First-principles data

Formula, Symmetry, Case, Theory, Remark, Result, experimental value
trigonal Nb2MoS2Se4, P3m1, "ε_[11-20] = +2.4%, uniaxial", rev-vdW-DF2, -, volume 21.4 Å³/atom, -
triclinic C10CdMn2O10, P-1, -, r2SCAN+rVV10, -, directional harmonic mean hole mass ⟨1/mh*⟩⁻¹ 3.250 mₑ, -
tetragonal Pd7PbAs2, I4/mmm, -, PET-OMat-S (machine-learned potential), -, minimum optical phonon frequency ω_min at the Γ point (imaginary modes negative) 56.32 1/cm, -
Ru4O5, Cmcm, -, PBEsol, -, enthalpy of formation -0.33 eV atom⁻¹, -
tetragonal CrPd3, I4/mmm, -0.8% isotropic strain within the (001) plane, PBEsol+DMFT, -, long-time d-shell moment in the paramagnet (maximum over sites) 4.055 μ_B; maximum instantaneous local moment of a d shell 4.190 μ_B, -
trigonal Fe5Si, P-3m1, +1% isotropic strain within the (0001) plane, PBEsol, -, lattice parameter along the a axis 3.965 Å; c-axis length 4.782 Å; ρ_calc 7.839 g/cm3; ⟨dNN⟩ 2.390 Å; shortest bond length from Fe to its first coordination sphere 2.389 Å; first-shell Fe bond distance (max.) 2.426 Å, -
monoclinic AsS, C2/c, at 4.5 GPa, rev-vdW-DF2, -, lattice parameter along the a axis 9.472 Å; lattice constant b 8.321 Å; c-axis length 8.713 Å; ρ_calc 4.269 g/cm3; ⟨dNN⟩ 2.275 Å; shortest bond length from As to its first coordination sphere 2.271 Å, "AsS (C2/c): a = 9.958, b = 9.311, c = 8.867 Å (single crystal, single-crystal X-ray diffraction, on the paper's own axes); AsS (pararealgar, P21/c) at ambient pressure: density 3.5 g/cm³ (from X-ray cell)"
triclinic C10H8Br2F2Sb2Pt, P-1, -, r2SCAN+D3(BJ), -, enthalpy of formation -0.06 eV atom⁻¹, -
monoclinic WNiRu3, Cm, -, r2SCAN, -, lattice parameter along the a axis 8.413 Å; lattice constant b 3.770 Å; c-axis length 5.966 Å; ρ_calc 13.43 g/cm3; ⟨dNN⟩ 2.597 Å; β (conventional cell) 134.5 deg, -
cubic BaSrAgAs, F-43m, -, HLE17, -, E_onset (α = 10 μm⁻¹) 0.884 eV; reflectance at 589 nm 28.29 %; refractive index at 589 nm 2.755; imaginary part of the refractive index at 589 nm 1.126; refractive index at 193 nm 1.005; imaginary part of the refractive index at 193 nm 1.224, -
rhombohedral Hg2Cd5S4Se3, R3m, -, PET-OMAD-S (machine-learned potential), -, minimum optical phonon frequency ω_min at the Γ point (imaginary modes negative) 16.31 1/cm, -
orthorhombic W2NiPt, Pmm2, at 2 GPa, r2SCAN+SOC, -, density of electronic states g(E) within roughly 0.2 eV on either side of the Fermi level 0.650 states/eV per atom; Fermi velocity averaged over the Fermi surface 3.707 10⁵ m/s, -
tetragonal EuSi2, I4_1/amd, -, PBEsol, -, minimum optical phonon frequency ω_min at the Γ point (imaginary modes negative) 99.71 1/cm, -
trigonal Cd5BeSSe5, P3m1, -, PBEsol, doubtful: the cell is unstable against strain in DFT, C11 36.35 GPa; C12 75.82 GPa; C13 42.41 GPa; C33 105.6 GPa; C44 12.79 GPa, -
trigonal NbWMoS6, P3m1, "ε_[11-20] = -3%, uniaxial", rVV10, -, volume 18.6 Å³/atom, -
cubic Hf3Al, Pm-3n, constrained to the Nb3Al lattice, r2SCAN, -, ⟨dNN⟩ 2.669 Å; mean distance d_avg of the 14 nearest atoms from the Hf site 3.012 Å, -
monoclinic NbMoCo, Cm, at 7.5 GPa, MS1, -, density of electronic states g(E) within roughly 0.4 eV on either side of the Fermi level 0.932 states/eV per atom, -
triclinic AlAsSSe3, P1, -, MACE-MPA-0+D3(BJ) (machine-learned potential), -, volume 25.0 Å³/atom, -
NpBr4, I41/amd, +1.5% biaxial strain in the (100) plane, HSE06, -, magnetization M 0.60 μB per atom, -
GeSbTe3, R3m, "+4.5% biaxial strain in the (0001) plane, other dimensions held", vdW-DF2, -, theoretical band gap 0.00 eV, -
trigonal Ge5Si10C, P3m1, +2% isotropic strain within the (0001) plane, rMS-RPBEl, -, density of electronic states g(E) within roughly 0.4 eV on either side of the Fermi level 0.056 states/eV per atom, -
tetragonal FePdCu2, I-4m2, "two-up, one-down spin sequence", r2SCAN, -, density of electronic states g(E) within roughly 0.4 eV on either side of the Fermi level 0.612 states/eV per atom; spin polarisation in the vicinity of the Fermi level -16.36 %; largest local magnetic moment (spin contribution) 3.323 μ_B; energy difference E − E(ferromagnetic start) 52.44 meV per Fe atom, -
monoclinic VAu, P2_1/m, -, r2SCAN, -, enthalpy of formation -0.02 eV atom⁻¹, -
tetragonal CdSiP2, I-42d, +0.75% isotropic strain within the (001) plane, r2SCAN, -, volume 21.4 Å³/atom, -